monoclinic Ca5Pt4 (C2/m), +0.75% biaxial strain in the (001) plane by DFT-PBEsol → energy difference ΔE with respect to the unstrained lattice 0.616 meV atom⁻¹, avg. in-plane stress (+ = tension) 0.600 GPa
tetragonal ordered Cd0.5Hg0.5S (P4/mmm) by DFT-r2SCAN → mean density of states in a window of roughly ±0.2 eV centred on EF 0.236 states/eV per atom, ⟨vF⟩ 4.769 10⁵ m/s, G_VRH 26.88 GPa, aggregate Young's modulus Y (VRH) 72.51 GPa, elastic tensor component C11 119.3 GPa, elastic tensor component C12 57.20 GPa
C6H12N3OP (R3m) by HSE06+D3 → cell parameter a 9.265 Å, cell parameter along the c axis 7.293 Å, mass density 1.591 g cm⁻³, average nearest-neighbour interatomic distance 1.174 Å, shortest C–X distance (X in the first shell) 1.091 Å, maximum first-shell C–neighbour separation r_max 1.093 Å; vs experiment: a = 9.28, c = 7.301 Å (diffraction)
B-Ta2O5 (C2/c), -1.5% uniaxial strain along [100] by DFT-HSE06 → cell parameter a 12.63 Å, lattice parameter b 4.897 Å, cell parameter along the c axis 5.555 Å, mass density 8.780 g cm⁻³, average nearest-neighbour interatomic distance 1.885 Å, shortest Ta–X distance (X in the first shell) 1.830 Å; vs experiment: Ta2O5 (C2/c): a = 12.785, b = 4.854, c = 5.528 Å (X-ray powder diffraction, on the paper's own axes); unstrained Ta2O5 (phase not stated): density = 7.93 g/cm³ (298 K)
HfPtSe2Te2 (P3m1) by rev-vdW-DF2 → mean density of states in a window of roughly ±0.2 eV centred on EF 0.195 states/eV per atom
MgScIr4 (F-43m), on the lattice of MgYIr4 by DFT-PBEsol → average nearest-neighbour interatomic distance 2.765 Å, avg. NN distance at the Sc site (16 neighbors) 3.102 Å
NiPtAg4Cu10 (Pm) by DFT-r2SCAN → cell parameter a 4.592 Å, lattice parameter b 2.693 Å, cell parameter along the c axis 17.15 Å, mass density 10.37 g cm⁻³, average nearest-neighbour interatomic distance 2.563 Å, conventional unit-cell parameter β 94.48 deg
monoclinic CoCu2 (P2_1/m) by BEEF-vdW (remark: not the ground state) → calculated band gap 0.00 eV
cubic BaSiBr6 (Fm-3m) by MGGAC → conduction-band effective mass 0.60 m₀
hexagonal Co3Si (P6_3/mmc), +3% uniaxial strain along [0001] by DFT-r2SCAN → average volume per atom 10.3 Å^3/atom
monoclinic Ti2W3Ni (C2), at 4 GPa by DFT-HSE06 → average volume per atom 15.1 Å^3/atom
orthorhombic ordered PbS0.75Se0.25 (Pmm2) by rev-vdW-DF2 (remark: doubtful) → conduction-band effective mass 0.15 m₀
tetragonal SrMnP (P4/nmm) by DFT (LDA) → calculated band gap 0.00 eV
IrPtPd4Au2 (I4/mmm) by DFT-HSE06 → calculated band gap 0.00 eV
rhombohedral GaBN2 (R3m) by PET-OMAD-S (machine-learned potential) → ΔEf -0.59 eV per atom
trigonal Nb2Ru (P-3m1) by DFT-PBEsol → mean density of states in a window of roughly ±0.2 eV centred on EF 0.479 states/eV per atom
tetragonal K3NiO2 (P4_2/mnm), -1% biaxial strain in the (110) plane by DFT-PBEsol → average volume per atom 20.5 Å^3/atom; vs experiment: unstrained K3NiO2 (P41212): volume = 21.34 Å³/atom (diffraction)
trigonal Zr2Ni4GaSb (P-3m1), -1% uniaxial strain along [1-100] by DFT-r2SCAN → cell parameter a 4.106 Å, cell parameter along the c axis 8.200 Å, mass density 8.384 g cm⁻³, average nearest-neighbour interatomic distance 2.520 Å, shortest Sb–X distance (X in the first shell) 2.511 Å, maximum first-shell Sb–neighbour separation r_max 2.519 Å
monoclinic TlGeTe3 (P2_1/m) by DFT-r2SCAN (remark: doubtful: the cell's symmetry or starting geometry may have kept it from a lower structure) → shortest Te–X distance (X in the first shell) 2.807 Å, maximum first-shell Te–neighbour separation r_max 3.986 Å
cubic In2Pb (Fm-3m) by DFT (LDA) → lowest zone-center optical phonon frequency (negative if imaginary) 81.87 1/cm
C4H8N10O8 (P-1) by r²SCAN+D4 (remark: doubtful) → hole effective mass (harmonic mean over directions) 6.868 m₀
C6Al2Cl10N2S4 (P-1), at 3 GPa by r²SCAN+rVV10 (remark: doubtful) → conduction-band effective mass 2.29 m₀
Os2Sb2TeS (P-1), -3.6% uniaxial strain along [010], other dimensions held by DFT-HSE06 → calculated band gap 1.30 eV
Ba3HfTi2O9 (Amm2), -2.25% biaxial strain in the (010) plane, other dimensions held by DFT-PBEsol → hole effective mass (harmonic mean over directions) 1.223 m₀, energy difference ΔE with respect to the unstrained lattice 17.51 meV atom⁻¹, avg. in-plane stress (+ = tension) -9.518 GPa
Ta2MoO8 (Cmm2) by optB88-vdW → average volume per atom 13.9 Å^3/atom
rhombohedral CsFeF6 (R-3m) by SevenNet-0 (machine-learned potential) → bulk modulus B0 10 GPa
orthorhombic V2CrSi6 (C222) by DFT-PBEsol → mean density of states in a window of roughly ±0.2 eV centred on EF 0.583 states/eV per atom
tetragonal Co2B (I4/mcm) by DFT-PBEsol → average volume per atom 8.4 Å^3/atom; vs experiment: volume = 8.85 Å³/atom (diffraction)
orthorhombic KAlZr2O6 (Pmmm) by SevenNet-l3i5+D3(BJ) (machine-learned potential) → lowest zone-center optical phonon frequency (negative if imaginary) 36.40 1/cm
C2H3CuClN (P21/m), on the lattice of C2H3AuClN by r²SCAN+D3(BJ) → average nearest-neighbour interatomic distance 1.326 Å, mean distance between the Cu site and its first-shell neighbors 1.802 Å
Zr2N2Te (Immm) by DFT-PBEsol → ΔEf -1.49 eV per atom
rhombohedral MnAl2TiO6 (R3) by DFT-PBEsol (remark: not the ground state; without LO-TO splitting) → highest-frequency Γ mode without LO–TO splitting 686 1/cm